First-principles data

AlBN2 (space group Pmm2) was studied in r2SCAN+D3(BJ), where its cell length a equals 2.751 Å, its lattice parameter b equals 6.811 Å, its unit cell dimension c equals 9.928 Å, its mass per unit volume equals 2.350 g/cm^3 and its average distance from each atom to its closest neighbor equals 1.543 Å.
Within SevenNet-0 (machine-learned potential), AsClHg<sub>2</sub> (space group R3m) is found to have an elastic stiffness c44 of 3.31 GPa.
ordered Sn<sub>0.25</sub>Si<sub>0.75</sub>O<sub>2</sub> (space group C2/m) was studied in DFT-r2SCAN, where its formation energy per atom equals -2.6 eV atom⁻¹.
baddeleyite-type hafnium oxide was studied in DFT-PBEsol, where its V/N equals 11 Å3/atom. In experiments on HfO2 (P21/c), the volume is 11.53 Å³/atom (diffraction).